Simulation summary

Crystal	Symmetry	System	observed	Functional	Result
CrMoO6	Amm2	-	-	revTPSS	density of states within about 0.2 eV of the Fermi energy 0.131 states/eV per atom
ordered Hf0.5Ti0.5B	Pmc2_1	+1% uniaxial strain parallel to [100]	-	PET-MAD-S 1.6 (machine-learned potential)	volume per atom 11.9 Å^3/atom
PtZrSi2	Pmc2_1	-	-	DFT-PBEsol	density of states within about 0.2 eV of the Fermi energy 0.498 states/eV per atom
face-centered cubic cobalt metal	-	under biaxial strain of +2.4% in the (001) plane, other dimensions fixed	unstrained Co (fcc, Fm-3m): saturation moment per atom 1.7 μB (approximate value)	DFT-PBE	net magnetic moment μ 1.69 μ_B/atom
LiBO2	I-42d	-	-	DFT-PBEsol	lowest zone-centre optic mode frequency (negative when imaginary) 305.0 cm^-1; ⟨ε_∞⟩ 2.968; long-wavelength index of refraction (isotropic average) 1.723; refractive index difference n_e − n_o 0.021
PbFCl-type yttrium oxide chloride	-	-	volume 16.75 Å³/atom (diffraction)	MACE-MPA-0 (machine-learned potential)	volume per atom 16.9 Å^3/atom
PbCdAsCl	P3m1	-	-	rev-vdW-DF2	volume per atom 27.5 Å^3/atom
3R-gallium(II) selenide	-	under biaxial strain of +2.4% in the (0001) plane, other dimensions fixed	-	DFT (LDA)	lowest zone-centre optic mode frequency (negative when imaginary) 57.28 cm^-1